With PET-OMat-S (machine-learned potential), we obtain for orthorhombic NbWMo2(010) in Cmmm, orthorhombic (film 9.0 angstroms in thickness) a surface formation energy of 2.75 J/m². Calculations on monoclinic Mo3S4Se2 in Cm, monoclinic with r2SCAN+D3(BJ)-ATM (remark: doubtful) yield a CBM effective mass of 0.59 m_0. Calculations on As substituting for Si in A15 Mo3Si in Pm-3n (1 in 8) with GGA-PBE (remark: doubtful: it includes the strain energy of another functional's geometry) yield a ΔE_sub of 1.16 eV. With PET-OMat-S (machine-learned potential), we obtain for tetragonal TiRuNiAl in P4mm, tetragonal a bulk modulus B of 178 GPa. Calculations on O replacing F (next to 1 Co) in orthorhombic NaCoF4 in Cmmm, orthorhombic (doped with 6.25% oxygen) with HSE06 yield a calculated energy gap between occupied and unoccupied states of 3.103 eV, a total spin magnetic moment of the cell of 13 Bohr magnetons and a highest spin magnetic moment among all atomic sites of 3.296 Bohr magnetons. Calculations on monoclinic GeSi2N4(010) in P2_1/m, monoclinic (film 4.4 angstroms in thickness) with GGA-PBEsol yield a VBM depth below vacuum of 5.83 eV. With r²SCAN, we obtain for neutral interstitial Pd in monoclinic PtPdSi2 in P2_1/m, monoclinic (-3% biaxial strain in the (010) plane of the ordered structure, 32-atom supercell, referenced to the pure elements) (remark: doubtful: it includes the strain energy of another functional's geometry) an energy of formation of 2.19 eV. With GGA-PBEsol, we obtain for rhombohedral ordered In0.4Al0.6As in R3m, rhombohedral a cell volume per atom of 24.9 Å³ per atom. Calculations on the (0001) surface plane of low quartz (SiO2) (film 16.3 angstroms in thickness) with LDA (remark: doubtful: it includes the strain energy of another functional's geometry) yield a surface formation energy of 2.59 J/m². Experiment gives SiO2 (quartz, P3121) a mean surface energy of 0.78 J/m² (powder). With GGA-PBEsol, we obtain for orthorhombic TlInBi2(100) in Pmma, orthorhombic (film 4.8 angstroms in thickness) a surface formation energy of 0.31 J/m². Calculations on orthorhombic ordered GeS0.5Se0.5 in Pmc2_1, orthorhombic with LDA yield a cell volume per atom of 20.1 Å³ per atom. Calculations on nickeline (NiAs) in P63/mmc with r²SCAN yield a DOS near EF (about ±0.4 eV) of 0.542 states/eV per atom. Calculations on beta-RuP4(001) (film 11.7 angstroms in thickness) with GGA-PBEsol yield a VBM depth below vacuum of 5.01 eV. Calculations on a neutral Sn-site vacancy in hexagonal Mg3Sn in P6_3/mmc, hexagonal (24-atom supercell) with r²SCAN yield a DOS near EF (about ±0.4 eV) of 0.391 states/eV per atom. Calculations on Bi replacing Te (site 3 of 3) in orthorhombic ordered MoS0.5Te1.5 in Imm2, orthorhombic (doped with 16.7% bismuth) with LDA (remark: doubtful) yield a total spin magnetic moment of the cell of 0.000 Bohr magnetons and a highest spin magnetic moment among all atomic sites of 0.000 Bohr magnetons. Calculations on cubic Nb6BiSb in Pm-3, cubic with PET-OMat-S (machine-learned potential) yield a bulk modulus B of 151 GPa. With HSEsol, we obtain for the (10-10) surface of NiAs-type MgTe in P63/mmc (7.3 Å film) a calculated band gap Eg of 2.19 eV. In experiments on bulk MgTe (F-43m), the band gap is 3.5 eV (quoted in the Experimental column of Table 1). Calculations on trigonal FeCo2(0001) in P-3m1, trigonal (film 6.2 angstroms in thickness) with PET-OMat-S (machine-learned potential) yield a surface formation energy of 2.14 J/m². With GGA-PBEsol, we obtain for orthorhombic ordered Sc0.25In0.25Al0.25Ga0.25N in Imma, orthorhombic a mean bond length at the Ga site for 6-fold coordination of 2.148 angstrom. Calculations on trigonal Zn5CdS6 in P31m, trigonal with PBE0 (remark: doubtful: it includes the strain energy of another functional's geometry) yield a mixing enthalpy with respect to P63mc CdS and P63mc ZnS of 6.461 meV per atom. With HSE06@PBE, we obtain for the (0001) surface of α-quartz GeO2 in P3221 (5.7 Å film) a VBM depth below vacuum of 9.53 eV. With GFN1-xTB (tight binding), we obtain for tetragonal Ga4NAs3 in I-42m, tetragonal a cell volume per atom of 20.6 Å³ per atom. With HSE06@PBE, we obtain for orthorhombic Zn3O2S(100) in Imm2, orthorhombic (film 5.2 angstroms in thickness) a VBM depth below vacuum of 7.20 eV. With GGA-PBEsol, we obtain for tetragonal EuMnCoAs2(100) in I-4m2, tetragonal (film 5.9 angstroms in thickness) a highest spin magnetic moment among all atomic sites of 6.799 Bohr magnetons. With LDA, we obtain for cubic Au3Li(111) in Pm-3m, cubic (film 4.6 angstroms in thickness) (remark: doubtful: it includes the strain energy of another functional's geometry) a surface formation energy of 1.09 J/m². With GGA-PBE, we obtain for lonsdaleite Ge(10-10) (film thickness: 10.4 Å, termination: H) a VBM depth below vacuum of 4.29 eV. Calculations on α-ZnCl2(110) (film 7.8 angstroms in thickness) with PBE+D3 yield an EA of 3.78 eV. With RPBE, we obtain for rutile VO2(100) (film 6.8 angstroms in thickness) a DOS near EF (about ±0.2 eV) of 0.381 states/eV per atom, a spin polarization near the Fermi level of 98.91 % and a highest spin magnetic moment among all atomic sites of 1.462 Bohr magnetons. Calculations on a neutral N-site vacancy (next to 3 Ga and 1 In) in tetragonal ordered In0.2Ga0.8N in I-4, tetragonal (30-atom supercell, referenced to the pure elements) with LDA (remark: doubtful: it includes the strain energy of another functional's geometry) yield an energy of formation of 3.55 eV. With RPBE, we obtain for tetragonal Ca2CrWO8 in I-4m2, tetragonal a bulk modulus B of 66 GPa. With GGA-PBEsol, we obtain for orthorhombic ordered SnS0.5Se0.5(100) in Pmn2_1, orthorhombic (film 4.1 angstroms in thickness) a surface formation energy of 0.30 J/m². With r²SCAN, we obtain for rhombohedral ordered PbTe0.5S0.5 in R-3m, rhombohedral (remark: doubtful: it includes the strain energy of another functional's geometry) an E_f of -0.58 eV atom⁻¹.